Simulation summary

Ir2CaO5 [Cmcm, #63] by DFT-r2SCAN => total magnetic moment per atom 0.00 μB/atom
GeSe [Cmcm, #63] by r²SCAN+rVV10 => formation energy -0.21 eV per atom [experiment: GeSe (Pnma): formation enthalpy = -50.3 kJ/mol (298.15 K)]
(110)-oriented Ni4Si3 surface [I-43d, #220], NM calculation by DFT-r2SCAN (remark: perhaps lowered by a distortion) => surface energy γ 1.05 J/m²
TiHf7Th14O44 [P1, #1] by DFT-r2SCAN => total magnetic moment per atom 0.00 μB/atom
PdSi3 [Cmce, #64] by DFT-r2SCAN => formation energy 0.06 eV per atom
Al2GeTe [I-42d, #122] by r²SCAN+rVV10 => calculated density 3.98 g/cc, energy above the convex hull of competing phases -1 meV/atom, cohesive energy 3.76 eV per atom
Mo3CoMgLiN6 [P-6c2, #188] by DFT-r2SCAN => formation energy -0.72 eV per atom
NiNb2N4 [P-1] by DFT-r2SCAN => calculated density 6.05 g/cc, energy above the convex hull of competing phases 207 meV/atom, cohesive energy 5.85 eV per atom
2H-TaSe2 [P63/mmc], no spin by r²SCAN+rVV10 => formation energy -0.93 eV per atom
SbAs [Pnma, #62] by r²SCAN+rVV10 => cell volume per atom 27.3 Å³/atom [experiment: SbAs (R-3m): volume = 25.35 Å³/atom (diffraction)]
Ti2MnGeO6 [P1, #1] by r²SCAN+U => formation energy -2.61 eV per atom
Bi4SnCr2 [P4/mbm, #127] by r²SCAN+rVV10 => maximum on-site magnetic moment 3.79 Bohr magnetons, μ0M 0.00 T, magnitude of the spin polarisation P at the Fermi energy 0.00 %, E(lowest non-FM order) − E(FM) -77 meV per magnetic atom
VCu2O3 [P1, #1] by r²SCAN+U => maximum on-site magnetic moment 1.41 Bohr magnetons, μ0M 0.17 T, E(lowest non-FM order) − E(FM) -26 meV per magnetic atom
Cu2YSi [Pnma, #62] by DFT-r2SCAN => cell volume per atom 16.1 Å³/atom
ZnSi3P2 [I-4m2, #119] by LAK => compression modulus 93 GPa
(012)-oriented Co2MnO6H surface [Pmn21, #31] by r²SCAN+rVV10 => surface energy γ 1.56 J/m²
Rh2FeH [Immm, #71] by DFT-r2SCAN => maximum on-site magnetic moment 2.97 Bohr magnetons, μ0M 1.12 T, magnitude of the spin polarisation P at the Fermi energy 2 %, E(lowest non-FM order) − E(FM) 45 meV per magnetic atom
Ir5Os2Ru3Re2 [Amm2, #38], isolated Cu solute atom by DFT-r2SCAN => ΔH_sol(Cu) 0.74 eV, Cu dissolution enthalpy under solute-saturated conditions 0.74 eV, ΔV per Cu atom -1.5 Å^3
Mn5N [P-6m2, #187] by DFT-PBEsol => shear modulus 156 GPa, elastic modulus (E) 403 GPa
Zr3ScN5 [Cm, #8] by DFT-r2SCAN => formation energy -1.87 eV per atom
SnCr3Ti3GeSi [P-6, #174] by DFT-r2SCAN => computed band gap 0.00 eV
CrCuO4 [Cmcm, #63] by r²SCAN+U => current spin polarization along the optimal direction 0.00 %, maximal altermagnetic spin-splitting energy 0.00 eV, average altermagnetic spin splitting 0.000 eV, energy gain of the most stable altermagnetic configuration over the lowest non-altermagnetic one -2.0 meV per magnetic atom
Fe4LuB [P6/mmm, #191] by DFT-r2SCAN => computed band gap 0.00 eV
MoZr2GaN5 [P1, #1] by DFT-r2SCAN => cell volume per atom 12.3 Å³/atom